* Si2GeSn [Pmm2]: PBEsol a 4.054 Å, lattice parameter b 4.078 Å, unit-cell edge length c 5.783 Å, mass density 4.299 g/cm3, average nearest-neighbor distance ⟨d_NN⟩ 2.448 Å, minimum first-shell coordination distance d_min of Sn 2.565 Å
* half-Heusler zirconium nickel tin, -1% biaxial strain in the (001) plane: PBEsol calculated minimum vertical band gap 0.802 eV [experiment: unstrained ZrNiSn (half-Heusler, F-43m): smallest direct gap = 1.0 eV (single crystal, optical reflectivity with Kramers-Kronig analysis)]
* Au2 Li1 Pt1 [P2/m, #10]: PBE volume per atom 16 Å³ per atom
* Cd3Mg3S5Se [P3m1]: r²SCAN mass density 3.654 g/cm3, average nearest-neighbor distance ⟨d_NN⟩ 2.497 Å, a 4.112 Å, unit-cell edge length c 20.16 Å, average Mg-site bond length (4 nearest neighbors) 2.500 Å
* Ge2 O6 Sn1 Zr1 [R3m, #160], at 6 GPa: PET-MAD-S 1.6 (machine-learned potential) volume per atom 13 Å³ per atom
* Lu2 Sc2 Si3 [P-6m2, #187], at 6 GPa: MACE-MPA-0 (machine-learned potential) volume per atom 23 Å³ per atom
* Cd5 Mg1 S6 [P3m1, #156], on the lattice of MgCd5Se6: PBEsol calculated band gap E_g 1.0 eV
* Ag2 Cu1 Sn1 [P3m1, #156], at 5 GPa: r²SCAN a 3.008 Å, unit-cell edge length c 8.790 Å, mass density 9.597 g/cm3, average nearest-neighbor distance ⟨d_NN⟩ 2.712 Å, minimum first-shell coordination distance d_min of Sn 2.717 Å, maximum distance from Sn to its first-shell neighbors 3.008 Å
* erniggliite (Tl2As2SnS6), +1.2% biaxial strain in the (0001) plane: PBE volume per atom 27 Å³ per atom [experiment: unstrained Tl2As2SnS6 (P-3): volume = 25.17 Å³/atom (diffraction)]
* Al1 Ga3 N4 [P-43m, #215], +0.5% uniaxial strain along [111]: PET-OMAD-S (machine-learned potential) strain energy 0.278 meV atom⁻¹, uniaxial stress (tension positive) 1.664 GPa
* O6 Pb1 Sn2 Sr1 [I-42m, #121], -1% uniaxial strain along [110]: PBE m_e* 0.44 m_0
* Bi1 Ca3 Nb1 O7 [I4mm, #107], on the lattice of Ca3BiVO7: PBE average nearest-neighbor distance ⟨d_NN⟩ 2.084 Å, average Nb-site bond length (6 nearest neighbors) 2.015 Å
* Nb1 O5 V1 [Cm, #8], -1.6% biaxial strain in the (001) plane: PBEsol static dielectric constant ε_0 23
* Mo1 S6 Sn2 [C2/m, #12], -3.6% biaxial strain in the (001) plane: rev-vdW-DF2 a 12.56 Å, lattice parameter b 3.403 Å, unit-cell edge length c 8.761 Å, mass density 4.744 g/cm3, average nearest-neighbor distance ⟨d_NN⟩ 2.469 Å, minimum first-shell coordination distance d_min of Sn 2.523 Å
* Cd1 Mn1 S1 Se1 [Cm, #8]: r²SCAN largest single-site spin moment (m_max) 4.303 Bohr magnetons
* Ge2BiSbTeSe4 [Cm], -2.4% biaxial strain in the (100) plane: PET-OMat-S (machine-learned potential) strain energy 7.698 meV atom⁻¹, mean in-plane normal stress in the tension-positive convention -1.792 GPa
* As2 Br2 Hg1 In2 [C2, #5]: PBE (remark: without LO-TO splitting) highest-frequency Γ mode without LO–TO splitting 233 cm^-1
* Bi1 Sb1 Se1 Te2, atomically thin sheet: PBE (remark: doubtful) electron affinity 4.6 eV
* zinc-blende SiGe, +1.5% biaxial strain in the (001) plane: GFN1-xTB (tight binding) (remark: without LO-TO splitting) highest-frequency Γ mode without LO–TO splitting 323 cm^-1 [experiment: Si0.5Ge0.5 (diamond-type random alloy, Fd-3m): highest zone-centre phonon = 490 cm⁻¹ (film, 300 K, Raman scattering)]
* Bi1 Li2 Nb1 O6 [R3, #146]: PET-OMat-S (machine-learned potential) (remark: without LO-TO splitting) highest-frequency Γ mode without LO–TO splitting 731 cm^-1
* mercury indium sulfide [I-4, #82], at 2 GPa: PBE volume per atom 25 Å³ per atom [experiment: HgIn2S4 (Fd-3m) at ambient pressure: volume = 22.57 Å³/atom (diffraction)]
* Sb1 Te1 [P6_3/mmc, #194], started as NiAs type: r²SCAN D(E) averaged from about 0.2 eV below to about 0.2 eV above E_F 0.504 states/eV per atom, mean magnitude of the group velocity on the Fermi surface 9.766 10⁵ m/s
* Ge1 Ni4 Si3 [R3, #146], +1.2% uniaxial strain along [1-100]: LDA volume per atom 11 Å³ per atom
* Al10 Ta1 W1 [P312, #149]: PBEsol heat of formation -0.2 eV per atom